Simulation summary

When Pd4S [P-421c] is calculated with LDA (remark: doubtful: it includes the strain energy of another functional's geometry), the formation energy is -0.28 eV per atom. Experimentally, it has a formation enthalpy of -67 kJ/mol (298 K).

We ran HSE06 on the (010) surface of FePt3Ga [C2/c] (21.7 Å film) and found that its calculated energy gap is 0.00 eV.

When the (10-11) face of AlB2-type YB2 [No. 191] (15.9 Å film) is calculated with r2SCAN+D3(BJ), the mean density of states in a window of roughly ±0.2 eV centred on E_F is 0.287 states/eV per atom.

We ran PBEsol on the (1 1 0) face of PtZnIn intermetallic [No. 216] (6.5 Å film) and found that its mean density of states in a window of roughly ±0.2 eV centred on E_F is 0.494 states/eV per atom.

When B1 CdO is calculated with SevenNet-l3i5+D3(BJ) (machine-learned potential), the mean atomic volume is 13.4 Å³/atom. Measurements on it find a volume of 12.95 Å³/atom (diffraction).

We ran r2SCAN+rVV10 on the (0 0 1) face of scandium selenide ScSe2 [No. 12] (15.7 Å film) and found that its calculated energy gap is 0.97 eV.

We ran PBEsol on Tl2PtCl5Br [No. 107] and found that its mean atomic volume is 26.0 Å³/atom.

When InAl2P2Sb [No. 156] is calculated with PBEsol, the formation energy is -0.24 eV per atom.